Zn3SSe2 in P63mc, No. 186, neutral zinc vacancy defect (next to 4 Se), 36-atom simulation cell / PBE+D3(BJ) (remark: doubtful) / net spin moment of the cell: 0.311 μB / largest spin moment on one atom: 0.080 μB
CuCl, slab cut parallel to the (110) plane, ca. 9 Å thick / PBE+D3(BJ) / calculated band gap: 1.19 eV
LuSc7Te in P-6, No. 174 / PBE / formation energy: -0.27 eV per atom
Cu3Zn2 in Immm, No. 71 / PET-OMat-S (machine-learned potential) / volume: 12.7 Å³ per atom
InGaAlAs3 in P3m1, No. 156, (11-20) slab, slab thickness = 4.1 Å / PBE / ionization potential: 5.23 eV
Zn4S3Se in Pm / PBEsol / calculated widest gap near the Fermi level: 1.769 eV / calculated gap between filled and empty levels: 1.769 eV
YInAl2N4 in R3m, No. 160, (11-20) slab, slab thickness = 7.8 Å / HSE06 / electron affinity: 2.79 eV
SrRuO3 in Cmcm, No. 63, neutral hydrogen at an interstitial site, 30-atom simulation cell / PBE / largest shift of a host atom: 0.190 Å
FeB-type TiSi in Pnma, No. 62 / PBE / volume: 14.9 Å³ per atom
BaSr3Zr4O12 in Pm, No. 6 / SevenNet-l3i5 (machine-learned potential) / volume: 14.6 Å³ per atom
Ge2Sb2S5 in Cm, No. 8 / LDA / density: 4.620 g/cm³ / mean distance to the nearest neighbour: 2.539 Å / lattice constant a: 12.07 Å / lattice constant b: 5.371 Å / lattice constant c: 8.524 Å / β of the conventional cell: 134.4 °
orthorhombic GeS in Pnma, sheet, 2 layers / rev-vdW-DF2 / calculated band gap: 1.41 eV [experiment: GeS (Pnma): band gap = 1.6 eV (nanostructure, 60 layers, absorption edge)]